First-principles data

Crystal & Space group & System & experiment & Method & Remark & Result \\
\hline
ReWCr10 & P-1 & - & - & BEEF-vdW & - & density of states within about 0.4 eV of the Fermi level 0.900 states/eV per atom \\
trigonal Sn$_2$VTiS$_8$ & #164 & (0001) plane strained biaxially by -3.6%, remaining dimensions unchanged & - & HSE06+D3(BJ) & - & net moment 0.08 μB per atom \\
monoclinic Co$_3$PdSiGe$_3$ & #8 & biaxially strained by -2.4% in the (100) plane & - & HSE06 & - & calculated band gap 0.00 eV \\
tetragonal NiCoFe$_2$Pt & #99 & - & - & PET-OMat-S (machine-learned potential) & without LO-TO splitting & top optical phonon 264 cm⁻¹ \\
Hf3Ni3Ge2Si & P-62m & +3.6% biaxial strain in the (10-10) plane & - & SevenNet-0 (machine-learned potential) & - & volume 15.5 Å³ per atom \\
tetragonal BiU$_2$N$_2$ & #139 & (001) plane strained biaxially by +2.4%, remaining dimensions unchanged & - & LDA & - & net moment 0.60 μB per atom \\
Sn3Se2Te4 & P-3m1 & - & - & HSEsol+SOC & - & density of states within about 0.2 eV of the Fermi level 0.476 states/eV per atom \\
trigonal CdLi$_2$STe & #156 & biaxially strained by +3% in the (0001) plane & - & r²SCAN+SOC & - & hole mass (harmonic mean over directions) 0.365 m_e \\
rhombohedral LuKTe$_2$ & #166 & - & - & BEEF-vdW & - & elastic constant C13 16.75 GPa; elastic constant C33 48.63 GPa; elastic constant C44 19.29 GPa; Poisson's ratio (Hill average) 0.236; longitudinal speed of sound in a polycrystal 3.134 km/s; transverse speed of sound in a polycrystal 1.843 km/s \\
rhombohedral CSi$_5$ & #155 & biaxially strained by +0.5% in the (0001) plane & - & r2SCAN & - & energy relative to the unstrained cell 0.774 meV/atom; mean in-plane stress, positive in tension 1.537 GPa \\
orthorhombic Bi$_4$AuPd$_5$ & #71 & applied [010]–[001] shear of +1.5% & - & PBEsol & - & density of states within about 0.2 eV of the Fermi level 0.453 states/eV per atom; energy relative to the unstrained cell 0.259 meV/atom; shear stress 0.260 GPa \\
orthorhombic CuSiO$_3$ & #51 & biaxially strained by -2.4% in the (001) plane & unstrained CuSiO3 (R-3): volume = 15.50 Å³/atom (diffraction) & PET-OMat-S+D3(BJ) (machine-learned potential) & not the ground state & volume 11.4 Å³ per atom \\
orthorhombic ordered In$_{0.2}$Ga$_{0.8}$P$_{0.8}$Sb$_{0.2}$ & #44 & biaxially strained by -2% in the (001) plane & - & GFN1-xTB (tight binding) & - & energy relative to the unstrained cell 6.047 meV/atom; mean in-plane stress, positive in tension -2.075 GPa \\
HgZnSSe & R3m & - & - & PET-MAD-S 1.6+D3(BJ) (machine-learned potential) & without LO-TO splitting & top optical phonon 275 cm⁻¹ \\
rhombohedral HfMg$_2$GeO$_6$ & #146 & +3.6% [0001] uniaxial strain, lateral dimensions fixed & - & MN12-SX & - & calculated smallest direct gap 5.633 eV \\
orthorhombic CoGe$_2$ & #64 & - & - & PBEsol & - & volume 14.0 Å³ per atom \\
CuMoO4-III & P-1 & -2% biaxial strain in the (001) plane & unstrained CuMoO4 (P-1): volume = 11.13 Å³/atom (diffraction) & r2SCAN & - & volume 10.9 Å³ per atom \\
tetragonal PdPt$_4$FeSb & #123 & - & - & SevenNet-0 (machine-learned potential) & - & elastic constant C44 55.53 GPa; highest zone-centre vibration of the computed cell 188.9 cm⁻¹; Poisson's ratio (Hill average) 0.361; longitudinal speed of sound in a polycrystal 3.980 km/s; transverse speed of sound in a polycrystal 1.858 km/s; elastic Debye temperature 241.5 K \\
rhombohedral Au & #166 & - & Au (Fm-3m): band gap = 0 eV (a metal, no gap) & r²SCAN+rVV10 & - & calculated band gap 0.00 eV \\
orthorhombic RuMo$_3$CN & #44 & - & - & MACE-MPA-0 (machine-learned potential) & - & energy of formation -0.08 eV per atom \\
trigonal Al$_3$Sr$_3$Si$_2$SbO$_{14}$ & #150 & - & - & CHGNet 0.3.0+D3(BJ) (machine-learned potential) & - & shear modulus (Hill average) 41.21 GPa; Young's modulus (Hill average) 108.8 GPa; elastic constant C11 140.0 GPa; elastic constant C12 64.41 GPa; elastic constant C13 82.42 GPa; elastic constant C33 181.6 GPa \\
tetragonal NiSbO$_4$ & #109 & - & - & PBEsol & - & density of states within about 0.4 eV of the Fermi level 0.284 states/eV per atom; spin polarisation near the Fermi level -4.91 %; largest spin moment on one atom 0.786 μB \\
monoclinic La$_3$Ca$_3$As$_2$PS$_3$ & #8 & same cell size and shape as Ca$_3$Y$_3$As$_2$PS$_3$ & - & r²SCAN+D3(BJ) & - & calculated smallest direct gap 0.963 eV \\
trigonal Ru$_3$MnSc$_2$ & #164 & - & - & PBEsol & - & net moment 0.37 μB per atom \\
rhombohedral TmLiSe$_2$ & #166 & - & - & SevenNet-l3i5 (machine-learned potential) & - & lowest optical phonon at the zone centre (negative if imaginary) 101.9 cm⁻¹ \\
Al1 Au1 Cd2 Te4 & I-42m & - & - & r2SCAN & - & volume 32.4 Å³ per atom \\
Ca2CN2H2 & P-3m1 & on the lattice of Sr2CN2H2 & - & AM05 & - & calculated band gap 2.89 eV \\
trigonal TiHf$_2$S$_2$Se$_4$ & #164 & - & - & optPBE-vdW & - & volume 24.1 Å³ per atom \\
orthorhombic Ni$_6$PdIr$_2$Fe$_3$ & #25 & - & - & PBEsol & - & density 11.96 g/cm³; mean distance to the nearest neighbour 2.512 Å; lattice constant a 3.587 Å; lattice constant b 3.615 Å; lattice constant c 10.82 Å; mean distance from the Ir site to its 12 nearest neighbours 2.571 Å \\
Ga2SeS & Cm & -1% uniaxial strain along [100] & - & r²SCAN+D3(BJ) & - & volume 23.4 Å³ per atom \\
Na2Cd2GeSn & P-6m2 & - & - & r2SCAN & - & energy of formation -0.11 eV per atom \\
tetragonal Pt$_3$Ni & #129 & - & - & optPBE-vdW & doubtful: it includes the strain energy of another functional's geometry & energy of formation 0.02 eV per atom \\